Computed values

Within r2SCAN, B2 AlDy is found to have a volume of 23 Å³/atom.

Within r2SCAN, tetragonal AlCuGa4 (I4/mcm) is found to have a mean Bader charge (Cu) of -0.71 e, a mean Bader charge (Ga) of -0.10 e and a mean Bader charge (Al) of 1.10 e.

Within r²SCAN+rVV10, cubic BiCLa3 (Pm-3m) is found to have an interband ε2 (3 eV) of 10 and an interband ε2 (5 eV) of 8.4.

triclinic C10H8ClCuN2S (P-1) was studied in r²SCAN+rVV10, where its volume equals 11 Å³/atom. As measured, C10H8ClCuN2S (P-1) has a volume of 11.48 Å³/atom (298 K, diffraction).

Within r²SCAN+SOC, orthorhombic Ag4BrClF2 (Pmmn) is found to have a valence spin splitting of 0.00 meV, a valence spin splitting coefficient α of 0.00 eV Å, a conduction spin splitting of 0.00 meV and a conduction spin splitting coefficient α of 0.00 eV Å.

Within r²SCAN+U, monoclinic FeLa2O6Pd (C2/m) is found to have an other spins edge below the valence band top of 0.87 eV and an other spins edge above the conduction band bottom of 0.48 eV.

orthorhombic La2NiSn3 (Pmm2) was studied in r2SCAN, where its colour CIELAB (L*) equals 73, its colour CIELAB (a*) equals 3, its colour CIELAB (b*) equals 0.00 and its colour CIELAB (C*) equals 3.

Within r²SCAN+rVV10, monoclinic I6InNp (C2) is found to have a volume of 42 Å³/atom.

triclinic Ag3Ga4 (P-1) was studied in r2SCAN, where its elastic constant (C11) equals 120 GPa, its elastic constant (C12) equals 56.2 GPa, its elastic constant (C13) equals 61.0 GPa, its elastic constant (C22) equals 139 GPa, its elastic constant (C23) equals 62.2 GPa and its elastic constant (C33) equals 93.6 GPa.

Within r²SCAN shifted to the HSE06 gap, hexagonal FrGdO2 (P63/mmc) is found to have a refractive index at 589 nm (across c) of 2.07 and a refractive index at 589 nm (along c) of 2.00.

monoclinic CuHPO3·2H2O (P21/c) was studied in r²SCAN+rVV10, where its mean Bader charge (Cu) equals 1.31 e, its mean Bader charge (H) equals 0.39 e, its mean Bader charge (P) equals 3.66 e and its mean Bader charge (O) equals -1.39 e.

Cs3PtP2 (C2/c) was studied in r²SCAN+rVV10, where its colour CIELAB (L*) equals 60, its colour CIELAB (a*) equals -3, its colour CIELAB (b*) equals 9 and its colour CIELAB (C*) equals 9.

cubic Ba4O12Sn3Sr (Im-3m) was studied in r2SCAN, where its states at the Fermi level equals 0.53 per eV per atom.

Sc6SnAs2Se3 (C2/m) was studied in r2SCAN, where its states at Fermi level with spin-orbit coupling equals 0.37 per eV per atom.

Ag8Zn2Sn (C2/m) was studied in r2SCAN, where its electrons per atom (filled shells, Sn 5p) equals 3.4 and its band centre from the Fermi level (filled shells, Sn 5p) equals -3.00 eV.

PtAuSb (C2/m) was studied in r2SCAN, where its field gradient Vzz (Sb) equals -4.69 ×10²¹ V/m², its field gradient's asymmetry (Sb) equals 0.38, its quadrupole coupling size (Sb) equals 61.6 MHz and its highest NQR line (Sb) equals 18.0 MHz.

Within r2SCAN, orthorhombic Al2PdY (Cmcm) is found to have an absorption of a small sphere in water (400 to 700 nm) of 19 μm²/μm³ and an absorption of a small sphere in water (700 to 1350 nm) of 5.2 μm²/μm³.

hexagonal O9PuRb2Si3 (P63/m) was studied in r²SCAN+U, where its magnetisation equals 0.20 T.

C20H22Cl2CuN2O2 (P-1) was studied in r²SCAN+rVV10, where its electron density of states mass equals 8.1 m_e, its effective density of conduction states at 300 K equals 5.8e+20 per cm³, its distance to the next conduction band of its spin equals 0.52 eV, its distance to the conduction bottom of the other spin equals 0.55 eV, its hole mass equals 6.0 m_e and its hole density of states mass equals 3.4 m_e.

Li4NH (I41/a) was studied in r2SCAN, where its quadrupole coupling size (N) equals 0.482 MHz, its highest NQR line (N) equals 0.361 MHz, its field gradient Vzz (H) equals -0.106 ×10²¹ V/m², its field gradient's asymmetry (H) equals 0.00, its quadrupole coupling size (H) equals 0.0073 MHz and its highest NQR line (H) equals 0.0055 MHz.

Within r²SCAN shifted to the HSE06 gap, orthorhombic Ca2NO3P (Pnma) is found to have a refractive index at long wavelengths of 1.82, an electronic permittivity of 3.32, a refractive index at 589 nm of 1.85, a birefringence at long wavelengths of 0.046, a birefringence at 589 nm of 0.048 and a Abbe number of 47.

Within r²SCAN+rVV10, Cs2TcBr6 (Fm-3m) is found to have a nearest neighbours (Tc–Br) of 2.53 Å and a nearest neighbours (Cs–Br) of 3.76 Å.

Within r2SCAN, Na2PdF5 (C2/m) is found to have a distance to the next valence band of its spin of 0.97 eV.

BiCdO2Cl (P21/m) was studied in r²SCAN+rVV10, where its electron density of states mass equals 0.72 m_e, its effective density of conduction states at 300 K equals 1.5e+19 per cm³, its distance to the next conduction band equals 0.81 eV, its hole mass equals 2.7 m_e, its hole density of states mass equals 3.7 m_e and its effective density of valence states at 300 K equals 1.8e+20 per cm³.